Compound & Symmetry & System & Functional & Remark & Result & experimental value \\
\hline
NaCrSi2O6 & C2/c & - & revPBE+D3 & - & elastic constant C33 268 GPa; elastic constant C44 66.9 GPa; elastic constant C66 97.0 GPa & - \\
EuB6 & Pm-3m & - & HSEsol & - & energy of formation -0.49 eV per atom & - \\
BaEu2ZnO5 & Pnma & - & HSEsol & - & calculated band gap 3.15 eV & - \\
rock-salt LiBr & Fm-3m & - & PBE & - & lattice constant a 5.510 Å & a = 5.49 Å (NaCl structure, x-ray diffraction) \\
fcc Ca & Fm-3m & - & rev-vdW-DF2 & - & lattice constant a 5.456 Å & a = 5.588 Å (α, cF4, 298 K) \\
alpha-GeSe & Pnma & on the r2SCAN+rVV10 structure & PBEsol & on the structure from r²SCAN+rVV10, of the electrons alone, at long wavelengths & refractive index 3.90; birefringence 0.139 & refractive index 4.25 (at 589 nm) \\
cubic perovskite CaCsCl3 & - & - & optB88-vdW & - & volume 31.0 Å³ per atom & - \\
monoclinic CuF2 & P2_1/c & - & r2SCAN0 & - & calculated least direct gap 6.48 eV & - \\
ilmenite BiNaO3 & R-3 & - & BLYP & - & energy of formation -1.17 eV per atom & - \\
Cu3KS2 & C2/m & - & r2SCAN-L & - & volume 17.9 Å³ per atom & volume 18.23 Å³/atom (diffraction) \\
IrZr & Pm-3m & - & PBE & - & lattice constant a 3.306 Å & a = 3.318 Å (B2) \\
rock-salt ThN & - & - & HSE06 & - & lattice constant a 5.147 Å & a = 5.159 Å (NaCl type, 298 K, melted, up to 1.2% oxygen impurity, Debye-Scherrer X-ray diffraction) \\
Al20Ti2La & Fd-3m & - & PBE+D3 & - & volume 16.8 Å³ per atom & volume 17.52 Å³/atom (298 K, diffraction) \\
B2 CsBr & - & r2SCAN+rVV10 optimized structure & LC-ωPBE & - & calculated band gap 10.88 eV & band gap 7.3 eV \\
half-Heusler NiMnSb & - & - & revPBE+D3 & D3 may have made this false & spin moment of Mn 3.57 μB; spin moment of Ni 0.30 μB & ordered moment 3.85 μB (for Mn, XMCD sum rules), ordered moment 0.19 μB (for Ni, 15 K, polarized neutron scattering) \\
Fe4CaSb12 & Im-3 & - & r2SCAN+D4 & in its own antiferromagnetic order & net moment 0.00 μB per atom & - \\
dimorphite (As4S3) & Pnma & - & HSEsol & - & calculated least direct gap 2.78 eV & - \\
α-PtTi & - & - & revPBE & - & net moment 0.00 μB per atom & - \\
rock-salt TaN & - & - & BLYP & - & energy of formation -0.71 eV per atom & TaN (phase not stated): formation enthalpy -243.3 kJ/mol (298 K) \\
zircon-type VCeO4 & - & - & PBEsol & - & net moment 0.17 μB per atom & - \\
SbSeI & Pnma & - & vdW-DF-cx & - & energy of formation -0.32 eV per atom & formation enthalpy -22.3 kcal/mol, or -0.322 eV/atom (vapour pressure measurement) \\
CsTmZnTe3 & Cmcm & - & SCAN & - & energy of formation -1.20 eV per atom & - \\
orthorhombic ZrCaO3 & Pnma & - & r²SCAN & - & cohesive energy 6.84 eV per atom & - \\
K2Cd(CN)4 & Fd-3m & - & rVV10 & - & elastic constant C33 22.8 GPa; elastic constant C44 1.7 GPa; elastic constant C66 1.7 GPa & - \\
beta-RuP4 & P-1 & - & revTPSS & - & calculated band gap 1.12 eV & band gap 0.64 eV (h, triclinic, powder, 400 to 550 K, thermal gap, twice the resistivity activation energy, resistivity vs temperature) \\
yttrium gallium garnet (Ga5Y3O12) & - & - & r2SCAN+D3 & - & longitudinal speed of sound 7.18 km/s; transverse speed of sound 3.95 km/s; Debye temperature 581 K & Debye temperature 584.5 K (garnet) \\
CdI2-type MnI2 & - & - & vdW-DF-cx & - & calculated least direct gap 1.49 eV & MnI2 (P-3m1): band gap 4.4 eV (film, 1 layer, scanning tunnelling microscopy and spectroscopy) \\
NdB6 & Pm-3m & - & rVV10 & - & energy of formation -0.47 eV per atom & formation enthalpy -327 kJ/mol (at 298 K) \\
zinc-blende AlAs & F-43m & at the r2SCAN geometry & G0W0@HSE06 & - & calculated least direct gap 3.32 eV & smallest direct gap 3.02 eV (zincblende, 300 K, earlier measurement quoted from literature) \\
GdPdBi & F-43m & - & vdW-DF-cx & in its own antiferromagnetic order & net moment 0.00 μB per atom & - \\
rhombohedral CsGeI3 & - & - & PBE+D3 & - & lattice constant a 8.332 Å; lattice constant c 10.439 Å & a = 8.358, c = 10.61 Å (293 K, diffraction) \\
cubic NbC & - & - & rVV10 & without LO-TO splitting & top optical phonon 498 cm⁻¹ & zone-centre TO phonon 17 THz (zone-centre optical mode, TO and LO not distinguished) \\